DFT results

HSE06 predicts that a neutral vacancy on the N sublattice (site 1 of 5) in AlN in R3m, rhombohedral (70 atoms per supercell) has a calculated widest gap near the Fermi level of 3.198 eV, a calculated gap between filled and empty levels of 0.940 eV, a net spin moment of the cell of 1 μB and a largest spin moment on one atom of 0.067 μB. When undoped AlN (phase not stated) is measured, the band gap is 5.9 eV (298 K, listed as indirect).
r2SCAN gives the neutral I self-interstitial in AuPb2I7 in P-1, triclinic (30 atoms per supercell) a largest shift of a host atom of 0.255 Å.
LDA predicts that a neutral Al-on-Pt antisite in Ca2PtAl3 in P63/mmc (36-atom cell, from the pure elements) (remark: doubtful: it includes the strain energy of another functional's geometry) has a defect formation energy of 2.1 eV.
LDA gives the (100) Sn4CdTe5 surface in I4, tetragonal (thickness t = 9.8 Å) (remark: doubtful: it includes the strain energy of another functional's geometry) a surface energy of 0.4 J/m2.
HSE06 gives the (10-10) delafossite GaCuO2 surface in R-3m, rhombohedral (thickness t = 6.0 Å) (remark: doubtful) a work function of 6.1 eV.
PBEsol+SOC predicts that Cu2PbSr3O6 in C2, monoclinic has a net moment of 0.0 μB/atom.
r2SCAN gives the (11-20) surface of LaTiNi2Ge2 in P-3m1 (6.1 Å film) a work function of 3.8 eV.
PBEsol gives Si replacing Al (next to 6 Al, 2 Cu, 2 Ti and 2 W) in Al8CuWTi2 in Amm2, orthorhombic (1 out of 24) a density of states within about 0.4 eV of the Fermi level of 0.468 states/eV per atom.
r2SCAN predicts that the (100) Na2RbH3 surface in Immm, orthorhombic (thickness t = 7.6 Å) has a surface energy of 0.3 J/m2.
r2SCAN gives the (001) Cu4Pt surface in I4/m, tetragonal (thickness t = 7.4 Å) a surface energy of 1.8 J/m2.
r2SCAN+SOC gives a neutral vacancy on the Ir sublattice (7-fold site) in Cu2Ir7La3 in C2/m, monoclinic (36-atom cell, μi = μi(pure element)) (remark: doubtful: it includes the strain energy of another functional's geometry) a defect formation energy of 1.7 eV.
r2SCAN gives Au2ScMg in P6_3/mmc, hexagonal a density of states within about 0.4 eV of the Fermi level of 0.534 states/eV per atom.
r2SCAN predicts that the (11-20) surface of KPtF6 in R-3 (3.7 Å film) has a calculated band gap of 0.0 eV.
LDA predicts that the (110) surface of Ag2Cu7 in I4/mmm (5.8 Å film) has a work function of 5.0 eV.
SCAN+rVV10 predicts that the (001) surface of CaNi4Si2 in P42/mnm (5.4 Å film) (remark: doubtful: it includes the strain energy of another functional's geometry) has a surface energy of 2.1 J/m2.
HSE06 predicts that a neutral vacancy on the Ag sublattice (next to 4 Ag, 4 Au and 4 Mg) in Ag4Au3Mg2 in C2/m, monoclinic (36 atoms per supercell) has a density of states within about 0.4 eV of the Fermi level of 0.249 states/eV per atom.
HISS gives the (110) AlInSc2N4 surface in P4mm, tetragonal (thickness t = 8.9 Å) a calculated smallest direct gap of 2.870 eV.
PET-OMat-S (machine-learned potential) gives a neutral vacancy on the Ge sublattice (site 12 of 13) in SnGe13 in R3m, rhombohedral (Sn-rich limit, 42-atom supercell) a defect formation energy of 2.3 eV.
optB86b-vdW gives Ag2Ti in P6/mmm, hexagonal a calculated band gap of 0.0 eV.
r2SCAN gives the (001) Al2CoRu2 surface in I4/mmm, tetragonal (thickness t = 14.0 Å) (remark: doubtful) a density of states within about 0.2 eV of the Fermi level of 0.304 states/eV per atom and a spin polarisation near the Fermi level of -0.16 %.
BEEF-vdW predicts that Sn2Zn2Sr3 in C2/m, monoclinic has a density of states within about 0.4 eV of the Fermi level of 0.496 states/eV per atom.
LDA predicts that the (100) Zn5Se2Te3 surface in Imm2, orthorhombic (thickness t = 6.3 Å) has an ionization energy of 5.6 eV.
HSE06 gives the (10-10) Ga3NiY3Si2 surface in P-62m, hexagonal (thickness t = 5.9 Å) a work function of 3.4 eV.
HSE06 predicts that Rh replacing Cu in chalcopyrite CuBS2 (1 out of 8) (remark: doubtful) has a calculated widest gap near the Fermi level of 1.158 eV. Experiment gives undoped CuBS2 (I-42d) a band gap of 3.61 eV (powder, UV-Vis diffuse reflectance).
PET-OMat-S (machine-learned potential) gives Br replacing Cl (site 1 of 2) in MnPbNa2Cl6 in R3, rhombohedral (1 out of 24) a substitution energy of 0.5 eV.
LDA predicts that Ga replacing In in chalcopyrite InCuS2 (25% Ga doping) has a calculated widest gap near the Fermi level of 0.250 eV and a calculated gap between filled and empty levels of 0.250 eV. In experiments on undoped InCuS2 (chalcopyrite, I-42d), the band gap is 1.55 eV.
optPBE-vdW gives the neutral Bi self-interstitial in BiIr2O6 in P-31m, trigonal (27-atom cell, μi = μi(pure element)) (remark: not the ground state; doubtful: it includes the strain energy of another functional's geometry) a defect formation energy of 2.6 eV.
optB88-vdW gives In8Mg3Ca3 in C2/m, monoclinic a density of states within about 0.4 eV of the Fermi level of 0.357 states/eV per atom.
r2SCAN predicts that Al5NiRu4 in P4/mmm, tetragonal has a lattice constant a of 2.979 Å, a lattice constant c of 14.64 Å, a density of 7.640 g/cm³, a mean distance to the nearest neighbour of 2.557 Å and a shortest distance between two atoms of 2.530 Å.
r2SCAN predicts that a neutral vacancy on the vanadium sublattice in MnCrV2 in Fm-3m, cubic (32 atoms per supercell) has a mean outward shift of the defect site's first shell of neighbours of -0.035 Å and a largest shift of a host atom of 0.102 Å.
HSE06 predicts that ε-HFeO2 has a calculated band gap of 2.6 eV.
HSE12s gives the (001) Al3CuRu2 surface in Pmma, orthorhombic (thickness t = 12.6 Å) a calculated band gap of 0.0 eV.